DFT results

- zinc-blende GaP [F-43m]: GLLB-SC hole mass (harmonic mean over directions) 0.240 m_e; vs measured: hole mass 0.6 m_e (cubic)
- Z phase (NbCrN), (001) in-plane biaxial strain of +2.4%: PBE volume 11.6 Å³/atom; vs measured: unstrained NbCrN (P4/nmm): volume 11.36 Å³/atom (diffraction)
- B₃PAs₂ [Imm2, No. 44], +2.4% biaxial strain in (100), no Poisson relaxation: PBEsol+D3(BJ) computed smallest direct gap 1.577 eV
- GaAlNP [Pmc2₁, No. 26]: r2SCAN hole mass (harmonic mean over directions) 0.404 m_e
- Fe2SbPSe6, sheet: PBEsol net magnetic moment 0.17 μB/atom
- InAl [R3̄m, No. 166]: r2SCAN density of states within about 0.2 eV of the Fermi level 0.414 states/eV per atom
- Ni₂GeSi [Pmc2₁, No. 26], (001) in-plane biaxial strain of +1.2%: PBEsol lattice constant a 3.466 Å, lattice constant b 5.693 Å, lattice constant c 5.125 Å, density 7.164 g/cm³, mean distance to the nearest neighbour 2.296 Å, shortest distance from Ge to its first shell of neighbours 2.320 Å
- ScSi₂TaO₈ [I4̄m2, No. 119]: HSEsol computed band gap 5.40 eV
- tetragonal BiOBr [P4/nmm, No. 129]: PBE+D3(BJ) lowest optical phonon at the zone centre (negative if imaginary) 64.25 cm⁻¹, mean electronic relative permittivity 6.729, long-wavelength refractive index (mean over directions) 2.594, birefringence (extraordinary less ordinary index) -0.382; vs measured: BiOBr (layered BiOBr, P4/nmm): refractive index 2.2 (nanostructure, at 1550 nm, in the basal plane, spectral ellipsometry)
- W2Mo3N5 [P-6m2], +0.8% uniaxial strain along [0001]: r2SCAN+rVV10 (remark: doubtful) density of states at the Fermi level 0.590 states/eV per atom
- L12 TiPd3 [Pm-3m]: PBEsol Poisson's ratio (Hill average) 0.289, longitudinal speed of sound in a polycrystal 5.718 km/s, transverse speed of sound in a polycrystal 3.115 km/s, elastic Debye temperature 424.7 K
- Zn₂AsI [R3m, No. 160]: PET-OMat-S (machine-learned potential) (remark: doubtful: it relaxed to a cell whose proportions differ from the given one's by over 8%) bulk modulus 25 GPa
- TiO₂-II: GFN1-xTB (tight binding) volume 9.2 Å³/atom; vs measured: TiO2 (P42/mnm): volume 10.41 Å³/atom (diffraction)
- V2O5 [I4/mmm], at 5 GPa: r2SCAN lattice constant a 4.921 Å, lattice constant c 8.519 Å, density 2.929 g/cm³, mean distance to the nearest neighbour 1.760 Å, shortest distance from O to its first shell of neighbours 1.725 Å, longest distance from O to its first shell of neighbours 1.786 Å; vs measured: V2O5 (Pmmn) at ambient pressure: density 3.352 g/cm³ (295.8 K)
- Ba2MgS3 [P-6]: PBE volume 37.5 Å³/atom
- Ti2NbTa2C5 [R3m]: r2SCAN density of states within about 0.2 eV of the Fermi level 0.307 states/eV per atom